Formula  Symmetry  System  expt.  Theory  Result
OsCoSi4  No. 64  -  -  GGA-PBE  a-axis lattice constant 10.30 Å; b-axis lattice constant 7.966 Å; lattice parameter c 8.058 Å
PdCu4Al4Sn  No. 8  +0.5% biaxial strain in the (001) plane  -  GGA-PBEsol  a-axis lattice constant 12.39 Å; b-axis lattice constant 4.178 Å; lattice parameter c 7.003 Å; density 6.550 g/cc; mean nearest-neighbour distance 2.487 Å; distance from aluminum to the closest atom in its first coordination shell 2.395 Å
ZrTi2N3  No. 71  +1% biaxial strain in the (001) plane  -  r²SCAN  a-axis lattice constant 3.119 Å; b-axis lattice constant 4.427 Å; lattice parameter c 9.216 Å; density 5.977 g/cc; mean nearest-neighbour distance 2.150 Å; distance from zirconium to the closest atom in its first coordination shell 2.213 Å
Li4H4SeSO10  P1  +0.5% uniaxial strain along [100]  -  GGA-PBEsol  a-axis lattice constant 4.878 Å; b-axis lattice constant 5.537 Å; lattice parameter c 8.302 Å; density 2.344 g/cc; mean nearest-neighbour distance 1.470 Å; distance from lithium to the closest atom in its first coordination shell 1.919 Å
CaZrRh2In10  No. 47  -3.6% uniaxial strain along [001]  -  GGA-PBE  a-axis lattice constant 4.682 Å; b-axis lattice constant 7.541 Å; lattice parameter c 8.990 Å; density 7.770 g/cc; mean nearest-neighbour distance 2.864 Å; distance from rhodium to the closest atom in its first coordination shell 2.712 Å
SnHfO3  No. 148  +1.5% biaxial strain in the (0001) plane  -  r²SCAN+rVV10  a-axis lattice constant 5.445 Å; lattice parameter c 19.96 Å; density 6.709 g/cc; mean nearest-neighbour distance 2.098 Å; distance from tin to the closest atom in its first coordination shell 2.172 Å; longest Sn–X distance (X = first-shell neighbor) 2.172 Å
cubic CsO4Cl  -  -  a = 7.97 Å (cubic, high-temperature phase, above 220 C); CsO4Cl (Pnma): density = 3.327 g/cm³ (298 K)  GGA-PBE  a-axis lattice constant 8.085 Å; density 2.920 g/cc; mean nearest-neighbour distance 1.791 Å
CaCu5-type LaNi5  -  +1.6% biaxial strain in the (0001) plane  unstrained LaNi5 (P6/mmm): a = 5.017, c = 3.982 Å, density = 8.3 g/cm³  GGA-PBEsol  a-axis lattice constant 4.995 Å; lattice parameter c 3.874 Å; density 8.576 g/cc; mean nearest-neighbour distance 2.493 Å; distance from nickel to the closest atom in its first coordination shell 2.415 Å; longest Ni–X distance (X = first-shell neighbor) 2.498 Å
La2Si2O7  No. 11  +1.5% biaxial strain in the (001) plane  unstrained La2Si2O7 (monoclinic, P21/c): density = 4.85 g/cm³  r²SCAN  a-axis lattice constant 5.207 Å; b-axis lattice constant 8.806 Å; lattice parameter c 7.512 Å; density 4.460 g/cc; mean nearest-neighbour distance 1.759 Å; distance from silicon to the closest atom in its first coordination shell 1.609 Å
ordered Ga0.75Al0.25N  No. 8  +2% biaxial strain in the (001) plane  -  GGA-PBE  a-axis lattice constant 12.01 Å; b-axis lattice constant 3.260 Å; lattice parameter c 5.504 Å; density 5.150 g/cc; mean nearest-neighbour distance 1.949 Å; distance from aluminum to the closest atom in its first coordination shell 1.911 Å
Cd6S5Te  No. 156  -0.75% biaxial strain in the (0001) plane  -  GGA-PBEsol  a-axis lattice constant 4.162 Å; lattice parameter c 20.79 Å; density 5.122 g/cc; mean nearest-neighbour distance 2.541 Å; distance from cadmium to the closest atom in its first coordination shell 2.495 Å; longest Cd–X distance (X = first-shell neighbor) 2.808 Å
Ag2CuAl  No. 156  at 2.5 GPa  -  r²SCAN  a-axis lattice constant 2.821 Å; lattice parameter c 8.731 Å; density 8.453 g/cc; mean nearest-neighbour distance 2.623 Å; avg. NN distance at the Al site (12 neighbors) 2.727 Å
InGaO3 II  -  -3% biaxial strain in the (11-20) plane  unstrained InGaO3 (P63/mmc): a = 3.31, c = 12.039 Å (database record of J. Inorg. Nucl. Chem. 30)  LDA  a-axis lattice constant 3.256 Å; lattice parameter c 11.59 Å; density 7.038 g/cc; mean nearest-neighbour distance 1.942 Å; distance from gallium to the closest atom in its first coordination shell 1.894 Å; longest Ga–X distance (X = first-shell neighbor) 1.920 Å
TiNbSiGe  Pmmm  -  -  GGA-PBEsol  a-axis lattice constant 3.577 Å; b-axis lattice constant 4.590 Å; lattice parameter c 7.544 Å; density 6.474 g/cc; mean nearest-neighbour distance 2.581 Å
Mn4CoBi2  I4/mcm  -  -  GGA-PBE  a-axis lattice constant 10.34 Å; lattice parameter c 4.877 Å
Li2BiAsO6  No. 146  -  -  GGA-PBEsol  a-axis lattice constant 5.188 Å; lattice parameter c 14.15 Å; density 5.945 g/cc; mean nearest-neighbour distance 1.926 Å